Computed values

trigonal GaSeCl (space group P3m1) by HSE06+D3 -> volume 25.3 Å³ per atom
half-Heusler CuMgSb by r2SCAN meta-GGA -> volume 19.8 Å³ per atom; vs experimental value: volume = 19.55 Å³/atom (diffraction)